Calculated properties

| crystal | symmetry | functional | energy of formation [eV per atom] | experimental value |
|---|---|---|---|---|
| FeNiAl2 | Fm-3m | r2SCAN | -0.4 | AlFe0.5Ni0.5 (alloy, Pm-3m): formation enthalpy -89 kJ/mol (high-temperature direct synthesis calorimetry) |
| Fe4Ni2Pt | C2/m | r2SCAN | -0.1 | - |
| Nb3Rh2As2 | P21/m | r2SCAN+rVV10 | -0.6 | - |
| AgInI2 | P-421m | r2SCAN+rVV10 | -0.3 | - |
| GaTaO4 | I41/a | PBEsol | -2.5 | - |
| Ag3ScGeO5 | Cc | r2SCAN | -1.6 | - |
| Cs3C2Br | Cm | r2SCAN | -0.5 | - |
| MnFe3B2 | Amm2 | r2SCAN | -0.2 | - |
| BeO | Pa-3 | r2SCAN | -2.6 | BeO (bromellite, P63mc): formation enthalpy -609.4 kJ/mol (298.15 K) |
| Cu2FeAlSe4 | I-42m | r2SCAN | -0.5 | - |
| Cu2PSe4F | C2/m | r2SCAN+rVV10 | -0.5 | - |
| YRu3P4 | P-1 | r2SCAN+rVV10 | -0.8 | - |